Simulation summary

Within vdW-DF-cx, VNiCu [Imm2, #44] (+1.5% [001] uniaxial strain) is found to have a density of states at the Fermi level of 0.668 states/eV per atom and a mean Fermi velocity ⟨v_F⟩ of 3.500 10⁵ m/s. LiCuCl2 [P3m1, #156] was studied in rSCAN, where its theoretical band-gap energy equals 1.91 eV. ScTaO4 [P21, #4] was studied in DFT-LDA (remark: doubtful), where its harmonic mean of the directional hole effective masses equals 3.240 m₀. Within PET-OMAD-S (machine-learned potential), Ge3Si [P3m1, #156] (strained +3.6% in shear between [1-100] and [0001]) (remark: without LO-TO splitting) is found to have an ω_max(Γ) of 389 cm-1. Within DFT (PBE), YHF2 [P4/mmm, #123] is found to have an arithmetic mean of the Voigt and Reuss shear moduli of 24.98 GPa, a Hill-averaged Young's modulus of 65.29 GPa, a C11 of 199.8 GPa, a C12 of 12.20 GPa and a C13 of 6.56 GPa. Within PBE+U, Co4InGaO7 [P63/mmc, #194] is found to have a mean atomic volume of 12.2 A^3/atom. Within r2SCAN meta-GGA, KZnF3 [Pm-3m, #221] (using the KCdF3 cell parameters) is found to have a theoretical lowest direct bandgap of 4.735 eV. LiNbO3 [Amm2, #38] was studied in DFT (PBEsol), where its mean atomic volume equals 12.3 A^3/atom. When LiNbO3 (R3c) is measured, the volume is 10.61 Å³/atom (293 K, diffraction). Within DFT (PBE), KMnP [P4/nmm, #129] (ε_biax = +1.5% in the (001) plane) (remark: not the ground state) is found to have a lattice strain Δd/d_0 of the (001) planes of -0.967 %. Within DFT (PBEsol), Ga2PN [P-4m2, #115] (P-4m2-ordered) is found to have a mean atomic volume of 15.4 A^3/atom. Within DFT (PBE), Ru5Co [P-3m1, #164] (+3% equibiaxial strain in (0001), other strain components zero) is found to have a DOS near E_F (about ±0.4 eV) of 1.053 states/eV per atom, a spin polarization ratio near the Fermi energy of -8.17 %, a max. atomic spin moment m_s of 1.366 μB, a strain energy per atom of 46.54 meV/atom and an average in-plane normal stress (+ tensile, − compressive) of 17.37 GPa. Within PBE0, HfZr2TiS8 [P-4m2] is found to have a theoretical band-gap energy of 1.88 eV. Within DFT (PBE), TiVSiGe [Pmm2] (+3.6% biaxial strain in the (001) plane) is found to have an a-axis length of 3.355 angstrom, a unit cell dimension b of 8.155 angstrom, a theoretical density of 5.420 g/cm³, a ⟨d_NN⟩ of 2.651 angstrom, a min. Ge–1NN distance of 2.643 angstrom and a longest Ge bond length in the first coordination shell of 2.817 angstrom. Li2RhScO4 [P-3m1] (at 2.5 GPa) was studied in SevenNet-0+D3(BJ) (machine-learned potential), where its mean atomic volume equals 12.1 A^3/atom. Within GFN1-xTB (tight binding), α-Ti (ε_biax = +2.4% in the (0001) plane) is found to have a mean atomic volume of 18.8 A^3/atom. Experiment gives unstrained Ti (P63/mmc) a volume of 17.64 Å³/atom (diffraction). KNa3NiO3 [Cc, #9] was studied in PBE+U, where its a-axis length equals 11.72 angstrom, its unit cell dimension b equals 5.898 angstrom, its c lattice constant equals 7.998 angstrom and its conventional unit-cell parameter β equals 110.4 °.